BaO6PbTi2 in No. 225 was studied in PET-OMAD-S+D3(BJ) (machine-learned potential), where its cell volume per atom equals 12 Å3/atom.
Within SevenNet-l3i5 (machine-learned potential), MoAl2 in I41/amd (at 4 GPa) is found to have a cell volume per atom of 15 Å3/atom.
Al3Zr4 in No. 191 was studied in r2SCAN, where its cell volume per atom equals 20 Å3/atom.
Y5Fe2Co3Ga in Cmcm was studied in PBE, where its cell volume per atom equals 20 Å3/atom.
silver metaborate in No. 122 was studied in MACE-MPA-0 (machine-learned potential), where its cell volume per atom equals 10 Å3/atom.
SiZr5N6 in C2/m was studied in PBE, where its cell volume per atom equals 12 Å3/atom.
SbTiO3 in Pm-3m (at 4 GPa) was studied in PBEsol, where its cell volume per atom equals 12 Å3/atom.
Within PBE, titanium orthosilicate in No. 3 is found to have a cell volume per atom of 17 Å3/atom.
Within PBEsol, C2MoNb in No. 25 (-0.5% isotropic strain within the (001) plane) is found to have a cell volume per atom of 11 Å3/atom.
Within PET-OMat-S (machine-learned potential), Mn3Pd in P-6m2 is found to have a cell volume per atom of 12 Å3/atom.
Within PBE, Cu2Fe4Nd2P5 in No. 139 is found to have a cell volume per atom of 15 Å3/atom.
Ga2STe in No. 166 was studied in PBE, where its cell volume per atom equals 22 Å3/atom.
YLuAl2O6 in P-3m1 (+3.6% uniaxial strain along [0001]) was studied in MACE-MPA-0+D3(BJ) (machine-learned potential), where its cell volume per atom equals 12 Å3/atom.
Within SevenNet-l3i5 (machine-learned potential), AlH4Tl in No. 15 is found to have a cell volume per atom of 13 Å3/atom.
In experiments on unstrained PtTe2 (P-3m1), the volume is 24.43 Å³/atom (diffraction). 1T-platinum ditelluride (-0.5% isotropic strain within the (10-10) plane) was studied in MACE-MPA-0 (machine-learned potential), where its cell volume per atom equals 26 Å3/atom.
In the lab, unstrained ZnGeAs2 (I-42d) shows a volume of 22.40 Å³/atom (diffraction). Within PBE+D3(BJ), chalcopyrite ZnGeAs2 in I-42d (+1.5% uniaxial strain along [001]) is found to have a cell volume per atom of 23 Å3/atom.